DFT results

magnesium metagermanate (MgGeO₃) (No. 12) by HSE06@PBE -> calculated direct gap E_g,dir 4.454 eV; vs measured: MgGeO3 (Pbca): optical gap = 5.68 eV (polycrystal, 295 K, diffuse reflectance)
Sn2GeSe6 (C2/m), sheet, 1 layer by DFT (LDA) -> calculated direct gap E_g,dir 0.369 eV
scandium nitride (ScN), (001)-oriented film, thickness ≈ 11 Å, In substituted for the outermost Sc by WC (remark: doubtful: the gap is so narrow that the bands may be crossed or inverted) -> calculated direct gap E_g,dir 0.302 eV
boron arsenide (BAs) (No. 156) by HSE06@PBE -> calculated direct gap E_g,dir 1.099 eV; vs measured: BAs (zinc blende, F-43m): smallest direct gap = 4.12 eV (300 K, spectroscopic ellipsometry)
Ga2AlN3 (Imm2), (010) surface, 14.2 Å film by HSE06@PBE -> calculated direct gap E_g,dir 3.493 eV; vs measured: Ga2AlN3 (alloy, P63mc): band gap = 4.09 eV (film, photoluminescence peak)
strontium carbonate (SrCO₃) (No. 62), (110) face, film 11.2 angstroms in thickness by PBE0@PBE -> calculated direct gap E_g,dir 5.945 eV
In₂SeS (No. 160), free-standing 2D crystal, 4-layer by HSE06@PBE -> calculated direct gap E_g,dir 1.345 eV
SnGeO₄ (No. 14) by DFT-PBEsol -> calculated direct gap E_g,dir 1.062 eV
InAlPAs (R3m), (11-20) surface, 8.2 Å film by PBEsol+D3 -> calculated direct gap E_g,dir 1.542 eV
low cristobalite (silica) by r2SCAN+D3(BJ) -> calculated direct gap E_g,dir 6.214 eV; vs measured: SiO2 (P42/mnm): optical gap = 8.75 eV (single crystal, 290 K, optical absorption threshold)
GaInSeTe (No. 156) by r2SCAN+D3(BJ) -> calculated direct gap E_g,dir 0.330 eV
AgPS₃(110) surface (No. 12), film 22.6 angstroms in thickness by PBE0@PBE -> calculated direct gap E_g,dir 3.465 eV